Computed values

ordered Zn₀.₂₅Hg₀.₇₅Se [No. 215] / DFT (r2SCAN) / V/N 27.7 Å3/atom
scrutinyite (PbO₂) / DFT (PBEsol) / V/N 13.8 Å3/atom [lab value: volume = 13.49 Å³/atom (diffraction)]
RuNiAl₄ [No. 139], -1.5% (001) biaxial strain / PET-OMat-S (machine-learned potential) / V/N 15.8 Å3/atom
BaCaZr2O6 [P4/mmm], at 2 GPa / DFT (PBE) / V/N 14.4 Å3/atom
B₆P [No. 166], -1% (10-10) biaxial strain / CHGNet 0.3.0 (machine-learned potential) / V/N 8.7 Å3/atom
NbSi₃C₄ [No. 156] / DFT (PBEsol) / V/N 11.2 Å3/atom
YB6 [Pm-3m] / DFT (PBE) / V/N 9.8 Å3/atom
WMoS₃Se [No. 156], at a pressure of 1 GPa / PBE+D3(BJ) / V/N 17.6 Å3/atom